Calculated properties

Pt2Au3(10-11) [R-3m, rhombohedral], t_film = 4.9 Å by r2SCAN => mean nearest-neighbour distance 2.664 Å, film thickness t from the outermost nuclear positions 3.234 Å, minimum interatomic distance 2.634 Å
YMn2Ga4 [I4/mmm], (101) surface, 4.0 Å film by r2SCAN => mean nearest-neighbour distance 2.607 Å, film thickness t from the outermost nuclear positions 2.492 Å, minimum interatomic distance 2.466 Å
RhCo3(311) [Pm-3m, cubic], t_film = 6.5 Å by BLYP (remark: doubtful: it includes the strain energy of another functional's geometry) => specific surface energy 1.5 J m⁻²
VNbO4(100) [P-42_1m, tetragonal], t_film = 9.4 Å by PBEsol => specific surface energy 1.1 J m⁻²
Nb5Pd2(100) [I4/mmm, tetragonal], t_film = 8.2 Å by PBEsol => density of states within about 0.2 eV of the Fermi energy 1.044 states/eV per atom
Zr3N4 [R-3m, rhombohedral], substitutional oxygen impurity at the nitrogen site (O_N) (3-fold site), site fraction 1/28 by HSE06 => calculated largest Eg near the Fermi energy 1.907 eV, calculated HOMO-LUMO gap 0.000 eV [expt.: undoped Zr3N4 (phase not stated): band gap 2.2 eV (approximate value)]
Mg4La2PdAu [Amm2, orthorhombic] by r2SCAN+rVV10 => density of states within about 0.4 eV of the Fermi energy 0.568 states/eV per atom
Pd2In3 [P-3m1, trigonal] by PBEsol => density of states within about 0.4 eV of the Fermi energy 0.270 states/eV per atom
Sr2CdBiSb [Cmc2_1, orthorhombic] by r2SCAN => electron band mass 0.08 m₀
HfZr2TiO8 [C2/m, monoclinic], neutral zirconium vacancy (V_Zr), simulation box of 36 atoms by PBEsol => total spin moment per cell 2.075 Bohr magnetons, maximum spin magnetic moment on a single atom 0.884 Bohr magnetons
wurtzite BP(10-10) [P6_3mc, hexagonal], t_film = 11.0 Å by r2SCAN+D4 => calculated minimum direct energy gap 1.739 eV [expt.: BP (F-43m): smallest direct gap 4.25 eV (film, photo- and electroreflectance)]
BaAu2GaAl [I-4m2], (100) surface, 4.5 Å film by SG4 => electron work function 3.2 eV
Y3Au2Ag3 [P-62m], (10-10) surface, 6.4 Å film by PET-OMat-S (machine-learned potential) => specific surface energy 1.2 J m⁻²
LaAgSb2 [P4/nmm, tetragonal], neutral antimony vacancy (V_Sb) (8-fold site), simulation box of 32 atoms by r2SCAN (remark: doubtful) => density of states within about 0.4 eV of the Fermi energy 0.276 states/eV per atom
Ti4GaC2 [Cmcm, orthorhombic], neutral titanium vacancy (V_Ti) (14-fold site), simulation box of 42 atoms by HSE03 => density of states within about 0.4 eV of the Fermi energy 0.418 states/eV per atom
CuAl3 [P-3m1, trigonal], substitutional indium impurity at the aluminum site (In_Al) (site 5 of 7), x_In = 2.08% by HSE06 => density of states within about 0.4 eV of the Fermi energy 0.312 states/eV per atom
TaCo2Al5 [I4/mmm, tetragonal], neutral cobalt vacancy (V_Co), 40-atom supercell, elemental reference states by SevenNet-0 (machine-learned potential) => defect formation enthalpy ΔHf 1.1 eV
cubic TlMnCl3, neutral lithium at an interstitial site (Li_i), simulation box of 30 atoms by PBEsol+DMFT => largest lasting magnetic moment of any d shell in the paramagnetic regime 4.855 Bohr magnetons, highest instantaneous on-site magnetic moment of the d electrons 4.869 Bohr magnetons
SnGe4Se2Te3 [R3m], (11-20) surface, 4.1 Å film by HSE12 => calculated bandgap energy 1.4 eV
Ti2Ru3IrAl2 [P4/mmm], Co substituting for Ru (next to 4 Al and 4 Ti), 1 in 12 by r2SCAN => substitution energy 0.7 eV
Ba2RhNi2 [R-3m, rhombohedral] by HSE06 (remark: doubtful: it includes the strain energy of another functional's geometry) => ΔHf -0.1 eV/atom
Cs2Cu6S2TeSe [Cm, monoclinic] by PBEsol => electron band mass 0.50 m₀
LaSe2 [P2_1/c, monoclinic], substitutional tellurium impurity at the selenium site (Te_Se) (next to 1 Se), site fraction 1/16 by HSE06 (remark: doubtful: it includes the strain energy of another functional's geometry) => substitution energy 0.5 eV
RbKNaCuF6 [F-43m] by PBEsol => Hill-averaged shear modulus GH 26.74 GPa, Young's modulus (Voigt–Reuss–Hill average) 67.38 GPa, frequency of the highest optical mode at Γ in the computed cell 494.9 cm⁻¹, maximum spin magnetic moment on a single atom 1.094 Bohr magnetons, enthalpy of mixing ΔH_mix from the Fm-3m end members K2NaCuF6 and Rb2NaCuF6 1.550 meV/atom, Poisson's ratio (Voigt–Reuss–Hill average) 0.260
HgZn2S2Te [P3m1, trigonal], neutral mercury vacancy (V_Hg), 24-atom supercell, elemental reference states by r2SCAN+D3(BJ)-ATM (remark: doubtful) => defect formation enthalpy ΔHf 1.8 eV
NbCoNiAl(110) [F-43m, cubic], t_film = 6.3 Å by PBEsol => specific surface energy 2.1 J m⁻²
CdHg2Zn2Te5(010) [R3m, rhombohedral], t_film = 8.9 Å by HSE06 => ionization energy 5.6 eV
Ti5Pt [Cmmm, orthorhombic] by vdW-DF-cx => calculated bandgap energy 0.0 eV
MgS [Pmmn, orthorhombic], neutral sulfur vacancy (V_S) (site 1 of 2), simulation box of 72 atoms by r2SCAN => average outward movement of the atoms coordinating the defect site -0.222 Å, maximum host-atom displacement 0.232 Å
La4YGa5 [P4/mmm], (110) surface, 10.3 Å film by r2SCAN+SOC => density of states within about 0.2 eV of the Fermi energy 0.669 states/eV per atom
SrIrZn2 [R3m, rhombohedral], substitutional manganese impurity at the iridium site (Mn_Ir), site fraction 1/8 by HSE06 => substitution energy 1.2 eV
Mg2OS [Pmmn, orthorhombic], neutral hydrogen at an interstitial site (H_i), 32-atom supercell, elemental reference states by PBEsol => defect formation enthalpy ΔHf 3.2 eV